Computed values

Task: estimate the r2SCAN meta-GGA result for rhombohedral F6PRb (R-3) (remark: doubtful: two programs disagree under PBEsol).
Answer: a-axis length 7.303 Å

Q: What does GFN1-xTB (tight binding) give for monoclinic AsGa2P (Cm) (-1.6% uniaxial strain along [001])?
A: The elastic strain energy is 1.388 meV per atom and the tension-positive uniaxial stress is -1.209 GPa.

Experimentally, BaO3Ti (P4mm) has a volume of 12.85 Å³/atom (diffraction).
Q: What does r2SCAN+rVV10 give for tetragonal perovskite BaO3Ti?
A: The volume is 12.8 A^3/atom.

Q: What does PET-MAD-S 1.6 (machine-learned potential) give for In3NPAs (Imm2)?
A: The volume is 22.6 A^3/atom.

In experiments on unstrained Gd2O2Se (P-3m1), the band gap is 3.6 eV (powder).
Q: What does DFT (PBE) give for Gd2O2Se (P-3m1) (-3.6% uniaxial strain along [0001], other dimensions held)?
A: The theoretical bandgap energy is 1.58 eV.

Q: What does r2SCAN meta-GGA give for monoclinic Bi3Ge4ScTe10 (Pm) (-0.75% biaxial strain in the (001) plane)?
A: The a-axis length is 9.612 Å, the b lattice parameter is 5.981 Å, the lattice parameter c is 10.13 Å, the density is 6.391 g cm⁻³, the nearest-neighbor distance averaged over all atoms is 2.833 Å and the shortest bond length from Bi to its first coordination sphere is 2.906 Å.

Task: estimate the PET-OMAD-S (machine-learned potential) result for trigonal ScGa2Al3N6 (scandium gallium aluminum nitride) (P3m1) (remark: without LO-TO splitting).
Answer: highest Γ-point phonon frequency 803 1/cm

Task: estimate the HSE06 hybrid DFT result for CuFeMn2O6 (R3).
Answer: net magnetic moment μ 0.10 Bohr magnetons per atom

Q: What does LAK give for tetragonal Ti3VO8 (titanium vanadium oxide) (P-4m2) (at 5 GPa)?
A: The theoretical bandgap energy is 0.00 eV.

Task: estimate the r2SCAN meta-GGA result for cubic YPtCu4 intermetallic (F-43m).
Answer: electronic DOS in a window of about ±0.2 eV centered on the Fermi energy 0.574 states/eV per atom

Experiment gives Cd0.5Zn0.5S0.5Se0.5 (wurtzite, P63mc) a band gap of 2.45 eV (film, 300 K, optical transmission).
Task: estimate the HSE06@PBE result for trigonal CdSSeZn (P3m1) (-1.5% biaxial strain in the (11-20) plane).
Answer: theoretical Eg (direct) 1.700 eV

Measurements on TeZn (P63mc) find a band gap of 2.3 eV (nanostructure, micro-photoluminescence of single nanowires at room temperature).
Task: estimate the DFT (PBE) result for wurtzite TeZn (P6_3mc).
Answer: theoretical bandgap energy 1.14 eV